Calculated properties

orthorhombic ordered Ba0.5Sr0.5Ga3Al0.5In0.5 (Imm2, no. 44), (010) plane strained biaxially by -1% by PET-MAD-S 1.6 (machine-learned potential) -> V/N 22.6 A^3/atom
Ruddlesden–Popper Sr3Ti2O7 (I4/mmm), -4.5% biaxial strain in the (110) plane by PET-OMat-S+D3(BJ) (machine-learned potential) -> V/N 12.2 A^3/atom; vs experiment: unstrained Sr3Ti2O7 (I4/mmm): volume 12.92 Å³/atom (diffraction)
Ag2Al (Pmmn), -1% biaxial strain in the (001) plane by LDA -> V/N 15.5 A^3/atom
MgCdSn4O6 (Pm), +1% biaxial strain in the (001) plane by rev-vdW-DF2 -> V/N 18.2 A^3/atom